Computed values

compound	symmetry	case	method	remark	result	measured
La2Al2Ge	Cmcm	-	PBEsol	-	average DOS within approximately ±0.2 eV of the Fermi level 0.746 states/eV per atom	-
W5Mo4Fe	P4/mmm	lattice fixed to that of Nb5Mo4Fe	r2SCAN	-	average DOS within approximately ±0.2 eV of the Fermi level 0.496 states/eV per atom; spin polarization P close to the Fermi level -10.97 %; largest local magnetic moment (spin contribution) 2.683 μB	-
kesterite Cu2ZnGeS4	I-4	-	AM05	-	calculated band gap Eg 0.70 eV	band gap 2.07 eV (300 K, optical transmission)
Y3C2	R-3m	lattice fixed to that of Y3O2	r2SCAN	-	average DOS within approximately ±0.2 eV of the Fermi level 0.434 states/eV per atom	-
Ti2SiGe	Pmc21	-	PBEsol	-	average DOS within approximately ±0.2 eV of the Fermi level 0.287 states/eV per atom	-
Ir3CuAl4	I4/mmm	ordered, space group I4/mmm, 42% unlike pairs	r2SCAN	-	mass density 11.65 g/cm³; mean nearest-neighbor separation 2.575 Å; unit-cell edge length a 4.215 Å; c 24.02 Å	-
Sr2CaB2Se6	C2/m	-	PBEsol	-	E_f -1.05 eV/atom	-
In5AuSb6	C222	-	WC	doubtful: it includes the strain energy of another functional's geometry	E_f 0.03 eV/atom	-
Ta5Ti3	Im-3m	lattice fixed to that of Ta5W3	r2SCAN	-	average DOS within approximately ±0.2 eV of the Fermi level 1.641 states/eV per atom	-
Cu2CdSnS2Se2	Fmm2	-	PBEsol	-	V/N 22.4 Å3/atom	-
PbMoF6	I4/m	-	r2SCAN	-	c 8.803 Å; mass density 4.216 g/cm³; mean nearest-neighbor separation 2.013 Å	-
V4WCr3N4	Amm2	-	HSE06	-	calculated band gap Eg 0.00 eV	-